{"compound": "Y2AuAg", "space_group": "Fm-3m, No. 225", "method": "optPBE-vdW", "ΔH_f [eV atom⁻¹]": -0.65}
{"compound": "Nb2Pd", "space_group": "I4/mcm, No. 140", "method": "DFT (LDA)", "remark": "doubtful: the average over energy may be far from the value at the Fermi level itself, and can even change the other way", "electronic DOS in a window of about ±0.2 eV centered on the Fermi energy [states/eV per atom]": 1.139}
{"compound": "Al3BN2P2", "space_group": "P3m1, No. 156", "method": "rMS-RPBEl", "volume [Å³ per atom]": 13.3}
{"compound": "Ta2MoPd", "space_group": "P4/mmm, No. 123", "method": "PET-MAD-S 1.6 (machine-learned potential)", "bulk modulus K [GPa]": 196}
{"compound": "orthorhombic GeS", "space_group": "Pnma", "system": "+1.6% uniaxial strain along [001]", "method": "r2SCAN+rVV10", "lowest optical-branch frequency at the BZ center (negative for an imaginary mode) [cm⁻¹]": 42.30}
{"compound": "Al3PSb2", "space_group": "I-4m2, No. 119", "system": "biaxially strained by -3% in the (001) plane", "method": "PBEsol on HSE06 bands + spin-orbit coupling", "spherically averaged electron mobility μ_n (300 K) [cm²/Vs]": 317.6, "average electron mobility μ_e parallel to the strain plane at 300 K [cm²/Vs]": 281.0, "electron drift mobility at 300 K, perpendicular to the strain plane [cm²/Vs]": 390.7, "μ_p at 300 K (isotropic average) [cm²/Vs]": 1175, "mean in-plane hole mobility at 300 K (plane of strain) [cm²/Vs]": 1392, "hole mobility μ_⊥ at 300 K (perpendicular to the strain plane) [cm²/Vs]": 742.1}
{"compound": "CdZn3S4", "space_group": "P-4m2", "system": "on the lattice of CdZn3Se4", "measured": "Cd0.25Zn0.75S (alloy, P63mc): band gap 3.2 eV (film, optical absorption)", "method": "hybrid DFT (HSE06)", "theoretical direct gap E_g,dir [eV]": 2.273}
{"compound": "AgCuCdSiS4", "space_group": "I-4, No. 82", "method": "hybrid DFT (HSE06)", "remark": "without LO-TO splitting", "maximum zone-center phonon frequency (no LO-TO splitting) [cm⁻¹]": 511}
{"compound": "TaNb2C3", "space_group": "P4/nmm", "method": "PET-OMat-S (machine-learned potential)", "ΔH_f [eV atom⁻¹]": -0.56}
{"compound": "PdCu2", "space_group": "C2/m", "system": "at 8 GPa", "method": "DFT (r2SCAN)", "maximum first-shell Pd–neighbour separation r_max [Å]": 2.723, "volume change [%]": -4.139}
{"compound": "CuAlTe2", "space_group": "Pm", "system": "at 1.5 GPa", "measured": "CuAlTe2 (chalcopyrite, I-42d) at ambient pressure: band gap 2.06 eV (300 K)", "method": "HSE06+D3", "remark": "doubtful", "theoretical energy gap [eV]": 1.26}
{"compound": "Ti2CSi", "space_group": "P63/mmc, No. 194", "system": "biaxially strained by +1.5% in the (0001) plane", "method": "PBEsol+DMFT", "theoretical energy gap [eV]": 0.00}
{"compound": "Al2WO6", "space_group": "P-31m, No. 162", "system": "biaxially strained by -1.2% in the (0001) plane", "method": "DFT-PBEsol", "ε(0)": 22.6}
{"compound": "In2C3N6", "space_group": "C2/m, No. 12", "system": "uniaxially strained by +3% along [100]", "method": "r2SCAN+D4", "volume [Å³ per atom]": 11.6}
{"compound": "Ag2Te2Se", "space_group": "C2/m, No. 12", "system": "shear strain of +3.6% between the [100] and [010] directions", "method": "HISS", "lowest optical-branch frequency at the BZ center (negative for an imaginary mode) [cm⁻¹]": 38.13}
{"compound": "full-Heusler MnCo2Ge", "system": "uniaxially strained by -0.8% along [111]", "method": "DFT-PBEsol", "volume [Å³ per atom]": 11.2}